Task: estimate the PET-OMat-S (machine-learned potential) result for CaLa2VO6 (R-3) (remark: without LO-TO splitting).
Answer: highest-frequency Γ mode without LO–TO splitting 626 cm-1

Q: What does GGA-PBEsol give for cristobalite-type NOP (I212121) (+2% equibiaxial strain in (010), other strain components zero) (remark: without LO-TO splitting)?
A: The highest-frequency Γ mode without LO–TO splitting is 1270 cm-1.

Task: estimate the GGA-PBEsol result for BeP4Si2Zn (I-4) (remark: without LO-TO splitting).
Answer: highest-frequency Γ mode without LO–TO splitting 568 cm-1

Q: What does DFT-LDA give for GaTeCl (P21/m) (remark: without LO-TO splitting)?
A: The highest-frequency Γ mode without LO–TO splitting is 399 cm-1.

Task: estimate the GGA-PBEsol result for Ba2ScSbO6 (Fm-3m) (+2.25% biaxial strain in the (001) plane) (remark: without LO-TO splitting).
Answer: highest-frequency Γ mode without LO–TO splitting 718 cm-1

Task: estimate the r²SCAN result for BaSr2CaTe4 (P2/m) (+1% biaxial strain in the (100) plane, other dimensions held) (remark: without LO-TO splitting).
Answer: highest-frequency Γ mode without LO–TO splitting 162 cm-1

Q: What does GGA-PBEsol give for 3C-AlN ([001], [110] shear strain component = +3.6%) (remark: without LO-TO splitting)?
A: The highest-frequency Γ mode without LO–TO splitting is 660 cm-1.
Experimentally, AlN (F-43m) has a highest zone-centre phonon of 646 cm⁻¹ (film, infrared spectroscopic ellipsometry).

Task: estimate the PET-OMAD-S (machine-learned potential) result for PtTa2Ti (Ama2) (remark: without LO-TO splitting).
Answer: highest-frequency Γ mode without LO–TO splitting 321 cm-1

Q: What does HSE12s give for AlCu3Ni2 (P6/mmm) (remark: without LO-TO splitting)?
A: The highest-frequency Γ mode without LO–TO splitting is 392 cm-1.

Q: What does r2SCAN+rVV10 give for HfTiPtS6 (P3m1) (remark: without LO-TO splitting)?
A: The highest-frequency Γ mode without LO–TO splitting is 363 cm-1.

Q: What does r²SCAN give for CdNiC2O6 (R-3) (+2% biaxial strain in the (0001) plane, other dimensions held) (remark: without LO-TO splitting)?
A: The highest-frequency Γ mode without LO–TO splitting is 1391 cm-1.

Task: estimate the BLYP result for hexagonal ZrO (P-62m) (remark: without LO-TO splitting).
Answer: highest-frequency Γ mode without LO–TO splitting 482 cm-1

Q: What does r²SCAN give for ε-Au3In (external pressure of 3 GPa) (remark: without LO-TO splitting)?
A: The highest-frequency Γ mode without LO–TO splitting is 161 cm-1.

Q: What does SG4 give for B19 NbPt (remark: without LO-TO splitting)?
A: The highest-frequency Γ mode without LO–TO splitting is 217 cm-1.

Q: What does GGA-PBEsol give for Pb5S4Se2Sn (P-3m1) (+1.2% (11-20) biaxial strain) (remark: without LO-TO splitting)?
A: The highest-frequency Γ mode without LO–TO splitting is 223 cm-1.

Q: What does DFT-LDA give for ordered SnPbS0.5SeTe0.5 (Pmm2) (remark: without LO-TO splitting)?
A: The highest-frequency Γ mode without LO–TO splitting is 187 cm-1.

Q: What does r2SCAN+D3(BJ) give for AgNCO (P21/m) (-1% biaxial strain in the (001) plane) (remark: without LO-TO splitting)?
A: The highest-frequency Γ mode without LO–TO splitting is 2249 cm-1.
As measured, unstrained AgNCO (P21/m) has a highest zone-centre phonon of 2152 cm⁻¹ (powder, FT-IR absorption).

Task: estimate the r²SCAN result for GeSi2 (I41/amd) (remark: without LO-TO splitting).
Answer: highest-frequency Γ mode without LO–TO splitting 491 cm-1

Task: estimate the r²SCAN result for Ba2MgCdZn2Se6 (C2/m) (+1.6% biaxial strain in the (010) plane, other dimensions held) (remark: without LO-TO splitting).
Answer: highest-frequency Γ mode without LO–TO splitting 235 cm-1

Q: What does r²SCAN give for Ga2N4SiZn (I-42m) (remark: without LO-TO splitting)?
A: The highest-frequency Γ mode without LO–TO splitting is 813 cm-1.

Q: What does GGA-PBEsol give for AgAuGeTe4Zn (I-4) (with the lattice vectors of AgAuCdGeTe4) (remark: without LO-TO splitting)?
A: The highest-frequency Γ mode without LO–TO splitting is 192 cm-1.

Q: What does PET-MAD-S 1.6 (machine-learned potential) give for Au2Ba4OS7Sr (Cm) (+3% (100) biaxial strain) (remark: without LO-TO splitting)?
A: The highest-frequency Γ mode without LO–TO splitting is 492 cm-1.

Q: What does PET-OMat-S (machine-learned potential) give for ordered SnS0.2Se0.6Te0.2 (R3m) (remark: without LO-TO splitting)?
A: The highest-frequency Γ mode without LO–TO splitting is 199 cm-1.

Q: What does SevenNet-l3i5 (machine-learned potential) give for ordered TiPtGe0.5Si0.5 (P-4m2) (remark: without LO-TO splitting)?
A: The highest-frequency Γ mode without LO–TO splitting is 279 cm-1.